Simulation summary

- marcasite-type RuAs2: GW (G0W0@PBE) calculated band gap 0.8 eV [lab value: band gap 0.69 eV (powder, temperature-dependent resistivity)]
- Ge1 O8 Zr3 in I-42m, (001) in-plane biaxial strain of -0.8%: DFT-LDA calculated band gap 4.1 eV
- beta-Sb2Te3 in C2/m, under an applied pressure of 1 GPa: PBE+D3(BJ) calculated band gap 0.0 eV [lab value: Sb2Te3 (phase not stated) at ambient pressure: band gap 0.3 eV (thermal gap, slowly crystallized samples; zero gap also reported)]
- antifluorite Mg2Ge in Fm-3m, same cell size and shape as Mg2Si: PBE0 calculated band gap 1.2 eV [lab value: unstrained Mg2Ge (Fm-3m): band gap 0.57 eV (0 K, indirect)]
- RuCo2NiSi8 in Cm, -1% uniaxial strain along [001]: r2SCAN meta-GGA calculated band gap 0.0 eV
- Ge2 In1 S5 Sb1, 2D slab: HSE06 hybrid DFT calculated band gap 1.2 eV
- SiGeO4 in Cmmm: HSE06 hybrid DFT calculated band gap 5.0 eV
- Hf2 I3 P3 in Pm, +2% biaxial strain in (001), no Poisson relaxation: rev-vdW-DF2 calculated band gap 0.3 eV
- In1 S1 in R3m, same cell size and shape as InSe: DFT-LDA (remark: doubtful: the gap is so narrow that the bands may be crossed or inverted) calculated band gap 0.1 eV [lab value: unstrained In1 S1 (orthorhombic, Pnnm): band gap 1.9 eV]
- Ga1 In1 N2 in P3m1: DFT (PBE) calculated band gap 0.4 eV [lab value: In0.5Ga0.5N (alloy, wurtzite, P63mc): band gap 1.75 eV (film, 295 K, optical absorption)]
- Ge3 Si1 Sn2 in P3m1: r²SCAN+rVV10 calculated band gap 0.0 eV
- Li2HOCl in Pnma, +2.4% biaxial strain in the (001) plane: HSE06@PBE calculated band gap 6.9 eV
- Hg1 Mg1 Se2 in P3m1, -2.25% uniaxial deformation along [1-100]: GW (G0W0@PBE) calculated band gap 0.8 eV
- Hg2CrGe2 in Imm2: DFT (PBE) calculated band gap 0.0 eV
- Bi2 O6 Pb1 Sn1 in R3, (10-10) in-plane biaxial strain of +1%: DFT-LDA (remark: doubtful: the k-points may have missed a band edge, or a crossing of bands) calculated band gap 2.0 eV
- Cd1 Mg2 O6 Zn3 in P3m1, (11-20) in-plane biaxial strain of -1.2%: r²SCAN+D4 calculated band gap 2.0 eV